{"formula": "TaNiIrZn", "sg": "F-43m", "xc": "DFT-r2SCAN", "number of 3d electrons per zinc atom in filled states": 9.9, "occupied Zn 3d band centre relative to EF [eV]": -7.53}
{"formula": "monoclinic Cs1 S8 Y5", "sg": "C2/m", "xc": "r2SCAN+rVV10", "C11 [GPa]": 82.3, "C12 [GPa]": 30.0, "C13 [GPa]": 29.0, "C22 [GPa]": 108, "C23 [GPa]": 23.0, "C33 [GPa]": 68.6}
{"formula": "orthorhombic As1 Rh1 Sc1", "sg": "Pnma", "xc": "DFT-r2SCAN", "CIE L*": 73, "a*": 1, "yellowness (b*)": -3, "C*": 3}
{"formula": "Y20Si12C", "sg": "P2/m", "xc": "DFT-r2SCAN", "ρλ product along the least favorable axis [×10⁻¹⁶ Ω m²]": 77.4}
{"formula": "triclinic As1 Bi1 Mg1 O5", "sg": "P-1", "xc": "r2SCAN+SOC", "spin splitting of the valence band [meV]": 0.00, "valence-band spin-splitting strength αv [eV Å]": 0.00, "spin splitting ΔCB [meV]": 0.00, "spin-splitting strength α in the conduction band [eV Å]": 0.00}
{"formula": "rhombohedral Ba1 Br6 Pu1", "sg": "R-3", "xc": "r2SCAN+rVV10", "m* of holes parallel to the (001) plane [m0]": 13, "mh* along c [m0]": 2.1}
{"formula": "orthorhombic Al1 Ga1 Sn1 Ta5", "sg": "Fmmm", "xc": "DFT-r2SCAN", "Re(ε) at 633 nm": 5.5, "ε2 at 633 nm": 22}
{"formula": "PbTi4S8", "sg": "R-3m", "xc": "DFT-r2SCAN", "cell volume per atom [Å3/atom]": 22.3}
{"formula": "monoclinic I2 O1 Ta1", "sg": "C2/m", "xc": "r2SCAN+rVV10", "shear modulus [GPa]": 29.3, "Young's modulus (Y) [GPa]": 71.8, "Poisson ratio": 0.23, "density [g/cm3]": 6.97, "bulk modulus −V(∂P/∂V) [GPa]": 26.0, "Ranganathan–Ostoja-Starzewski anisotropy index": 8.1}
{"formula": "Ba2CaSn2", "sg": "C2/m", "xc": "DFT-r2SCAN", "Drude plasma frequency [eV]": 0.33, "root-mean-square Fermi velocity [×10⁵ m/s]": 1.70, "product of resistivity and mean free path [×10⁻¹⁶ Ω m²]": 814, "smallest intraband plasma frequency [eV]": 0.18, "maximum Drude plasma frequency [eV]": 0.40, "resistivity × MFP along the best axis [×10⁻¹⁶ Ω m²]": 543}
{"formula": "tetragonal Au1 Rh2 Y2", "sg": "P4/mbm", "xc": "DFT-r2SCAN", "Fermi-level DOS including spin-orbit effects [per eV per atom]": 0.56}
{"formula": "UH2Br2", "sg": "C2/m", "xc": "r2SCAN+rVV10", "unsigned on-site spin magnetic moment (U, w/ SOC) [Bohr magnetons]": 1.52, "spin contribution to the total magnetic moment with SOC [μB per formula unit]": 1.91}
{"formula": "triclinic Ga2 S1 Se3 Zn1", "sg": "P1", "xc": "r2SCAN+SOC", "spin-orbit splitting energy Δ0 of the valence band [eV]": 0.32, "spin splitting of the valence band [meV]": 0.00, "valence-band spin-splitting strength αv [eV Å]": 0.11, "spin splitting ΔCB [meV]": 0.00, "spin-splitting strength α in the conduction band [eV Å]": 0.13}
{"formula": "trigonal ordered Sr0.5Ca0.5SO4", "sg": "P-3m1", "xc": "DFT-r2SCAN", "m* of holes parallel to the (001) plane [m0]": 2.0}
{"formula": "orthorhombic Ga2 Mn1 O8 Pu1", "sg": "Cmmm", "xc": "r2SCAN shifted to the HSE06 gap", "refractive index n (λ → ∞)": 2.53, "optical dielectric constant": 6.38, "refractive index at a wavelength of 589 nm": 2.86, "birefringence in the long-wavelength limit": 0.413, "birefringence Δn at 589 nm": 0.588, "threshold energy for direct absorption of 1 per micrometer [eV]": 2.11}
{"formula": "monoclinic Al2 Au3 Mg2", "sg": "C2/m", "xc": "DFT-r2SCAN", "bulk modulus [GPa]": 91}
{"formula": "orthorhombic Ag2 Sb1 Te3", "sg": "Immm", "xc": "r2SCAN+rVV10", "avg. Bader vol. (Ag) [Å^3]": 20.2, "avg. Bader vol. (Sb) [Å^3]": 24.5, "avg. Bader vol. (Te) [Å^3]": 31.2}
{"formula": "orthorhombic C12H14N4O4", "sg": "Fdd2", "xc": "r2SCAN+rVV10", "number of 2p electrons per carbon atom in filled states": 2.7, "centre of gravity of the occupied C 2p states with respect to the top of the valence band [eV]": -4.77, "number of 1s electrons per hydrogen atom in filled states": 0.6, "centre of gravity of the occupied H 1s states with respect to the top of the valence band [eV]": -5.96, "number of 2p electrons per oxygen atom in filled states": 4.8, "centre of gravity of the occupied O 2p states with respect to the top of the valence band [eV]": -3.11}
{"formula": "MgRuP", "sg": "P-62m", "xc": "DFT-r2SCAN", "reflectance trough wavelength [nm]": 450, "reflectance R(λ_dip) [%]": 38}
{"formula": "orthorhombic Cd2 Rh1 Sr1", "sg": "Cmcm", "xc": "DFT-r2SCAN", "number of 4d electrons per rhodium atom in filled states": 9.0, "occupied Rh 4d band centre relative to EF [eV]": -1.66, "number of 4d electrons per cadmium atom in filled states": 10, "occupied Cd 4d band centre relative to EF [eV]": -8.90}
{"formula": "LaMg2Rh2", "sg": "I4/mmm", "xc": "DFT-r2SCAN", "ρλ product along the least favorable axis [×10⁻¹⁶ Ω m²]": 22.5}
{"formula": "orthorhombic Ir1 Sc3", "sg": "Immm", "xc": "DFT-r2SCAN", "formation energy per atom [eV per atom]": -0.61}
{"formula": "trigonal Ir1 Mn8 Nb3", "sg": "P3m1", "xc": "DFT-r2SCAN", "volume scaling exponent of the magnetic moment": 1.81, "bulk modulus −V(∂P/∂V) [GPa]": 101}
{"formula": "triclinic iron vanadate", "sg": "P-1", "xc": "r2SCAN+U+rVV10", "effective mass of electrons [m0]": 8.30}
{"formula": "tetragonal As2 Cu9 S12 Sb1", "sg": "I-42m", "xc": "DFT-r2SCAN", "density of states at the Fermi energy [per eV per atom]": 0.062}
{"formula": "Mg3RuIr2Sn3", "sg": "P-62m", "xc": "DFT-r2SCAN", "hyperbolic window width [eV]": 0.00, "avg. Im ε_inter for λ from 800 to 2500 nm": 28}
{"formula": "C6H8B2O4", "sg": "P-1", "lab value": "volume = 9.30 Å³/atom (293 K, diffraction)", "xc": "r2SCAN+rVV10", "cell volume per atom [Å3/atom]": 8.6}
{"formula": "cubic La3 Pd3 Te4", "sg": "I-43d", "xc": "r2SCAN+rVV10", "Drude plasma frequency [eV]": 1.67, "root-mean-square Fermi velocity [×10⁵ m/s]": 1.83, "product of resistivity and mean free path [×10⁻¹⁶ Ω m²]": 34.4}
{"formula": "hexagonal Nb1 Sc6 Te2", "sg": "P-62m", "xc": "DFT-r2SCAN", "imaginary dielectric function ε2 (interband only) at 0.5 eV": 39, "imaginary dielectric function ε2 (interband only) at 0.75 eV": 42, "imaginary dielectric function ε2 (interband only) at 1 eV": 25, "imaginary dielectric function ε2 (interband only) at 1.25 eV": 23, "imaginary dielectric function ε2 (interband only) at 1.5 eV": 27, "imaginary dielectric function ε2 (interband only) at 2 eV": 19}
{"formula": "cubic Br6 Eu1 Fr2 Li1", "sg": "Fm-3m", "xc": "r2SCAN+rVV10", "formation energy per atom [eV per atom]": -1.94}
{"formula": "C-type indium metaphosphate", "sg": "Cc", "lab value": "InP3O9 (phase not stated): band gap = 5.6 eV", "xc": "DFT-HSE06", "computed energy band gap [eV]": 6.65}
{"formula": "orthorhombic Ni2 S2 Sc7", "sg": "Imm2", "xc": "DFT-r2SCAN", "total magnetic moment per atom [μB per atom]": 0.05}